Q: What does rev-vdW-DF2 give for SnTiMoSe6 [Cm, #8]?
A: The mean atomic volume is 22.5 Å3/atom.

Task: estimate the DFT-PBE result for IrIn2 [Fddd, #70].
Answer: mean atomic volume 20.5 Å3/atom

Task: estimate the PW91 result for hexagonal lanthana.
Answer: mean atomic volume 16.6 Å3/atom
When La2O3 (Ia-3) is measured, the volume is 18.62 Å³/atom (diffraction).

Q: What does DFT (LDA) give for ZnO (zinc oxide) [P4/nmm, #129]?
A: The mean atomic volume is 11.1 Å3/atom.
When ZnO (P63mc) is measured, the volume is 11.90 Å³/atom (293 K, diffraction).

Task: estimate the PET-OMat-S (machine-learned potential) result for Pt2GeSi [P4/mmm] (at 8 GPa).
Answer: mean atomic volume 15.0 Å3/atom

Q: What does DFT-PBEsol give for wurtzite aluminum arsenide (remark: doubtful)?
A: The mean atomic volume is 23.0 Å3/atom.
In experiments on AlAs (F-43m), the volume is 22.67 Å³/atom (diffraction).

Task: estimate the DFT-PBEsol result for thortveitite-type calcium pyroarsenate [C2/m, #12].
Answer: mean atomic volume 14.5 Å3/atom

Task: estimate the DFT-PBEsol result for Li3Mn3SbO8 [C2/m].
Answer: mean atomic volume 10.4 Å3/atom

Q: What does PBE+D3(BJ) give for Bi3As3Te4Se2 [P3m1, #156]?
A: The mean atomic volume is 27.8 Å3/atom.

Q: What does MACE-MPA-0 (machine-learned potential) give for Y3LaO6 [R3, #146]?
A: The mean atomic volume is 15.6 Å3/atom.

Task: estimate the CHGNet 0.3.0 (machine-learned potential) result for ZnAg3 [Pm-3m, #221].
Answer: mean atomic volume 17.2 Å3/atom

Q: What does GFN1-xTB (tight binding) give for ordered Ge0.5Si2.5C [Pmm2, #25] (ε_biax = -0.5% in the (001) plane)?
A: The mean atomic volume is 16.0 Å3/atom.

Task: estimate the PET-OMat-S (machine-learned potential) result for ScFeRh [Imma, #74] (ε_biax = +3% in the (001) plane).
Answer: mean atomic volume 16.0 Å3/atom

Q: What does DFT-PBE give for B1 niobium monocarbide?
A: The mean atomic volume is 11.3 Å3/atom.
In the lab, it shows a volume of 11.16 Å³/atom (diffraction).

Q: What does DFT-PBE give for NbW [I41/amd, #141] (ε_biax = -2% in the (110) plane)?
A: The mean atomic volume is 16.6 Å3/atom.

Task: estimate the DFT-PBE result for InAlPSb [P3m1, #156] (ε_biax = -1.6% in the (10-10) plane).
Answer: mean atomic volume 27.4 Å3/atom

Task: estimate the MACE-MPA-0 (machine-learned potential) result for NaBiS2 [P4/mmm].
Answer: mean atomic volume 23.4 Å3/atom

Task: estimate the DFT-PBE result for Ti4B3C [Pm, #6].
Answer: mean atomic volume 10.3 Å3/atom

Task: estimate the SevenNet-l3i5 (machine-learned potential) result for Ba2SnPbO6 [P4/mmm, #123].
Answer: mean atomic volume 15.6 Å3/atom

Q: What does PET-OMat-S (machine-learned potential) give for TiMoN2O2 [C2/m, #12] (ε_biax = -1% in the (010) plane)?
A: The mean atomic volume is 12.6 Å3/atom.

Q: What does PBE+D3(BJ) give for Ca2CdSnCl8 [P4mm, #99] (under an applied pressure of 4.5 GPa)?
A: The mean atomic volume is 24.0 Å3/atom.

Task: estimate the DFT-PBEsol result for CsNbF6 [R-3].
Answer: mean atomic volume 18.7 Å3/atom
In experiments on CsNbF6 (R-3), the volume is 18.22 Å³/atom (diffraction).

Q: What does Tersoff (force field) give for ordered Si0.5Ge0.5 [Imm2, #44]?
A: The mean atomic volume is 21.3 Å3/atom.

Q: What does PET-MAD-S 1.6 (machine-learned potential) give for InAsAl2P4 [P3m1, #156]?
A: The mean atomic volume is 22.2 Å3/atom.

Q: What does DFT-PBE give for HfZrRe2Si2 [P-62m, #189]?
A: The mean atomic volume is 16.0 Å3/atom.

Q: What does DFT-PBE give for GeHf5N8 [I-4, #82] (ε_biax = -0.75% in the (001) plane)?
A: The mean atomic volume is 14.8 Å3/atom.

Q: What does DFT-PBEsol give for InGaAs2 [Cm] (-0.8% uniaxial strain along [010])?
A: The mean atomic volume is 25.2 Å3/atom.

Task: estimate the DFT-PBE result for ordered Cd0.5Zn0.5Te [Pmn21, #31] (ε_biax = +2% in the (001) plane).
Answer: mean atomic volume 33.7 Å3/atom

Q: What does PET-OMAD-S (machine-learned potential) give for In2Te5 (diindium pentatelluride) [I4/m, #87]?
A: The mean atomic volume is 33.2 Å3/atom.
Experiment gives In2Te5 (C2/c) a volume of 35.19 Å³/atom (diffraction).

Q: What does r²SCAN+rVV10 give for WReS4 [P-6m2, #187] (under an applied pressure of 6 GPa)?
A: The mean atomic volume is 16.5 Å3/atom.

Task: estimate the PET-OMAD-S (machine-learned potential) result for TaV3C4 [Cmmm].
Answer: mean atomic volume 9.3 Å3/atom

Task: estimate the DFT-PBE result for BAl2N3 [Immm, #71].
Answer: mean atomic volume 7.5 Å3/atom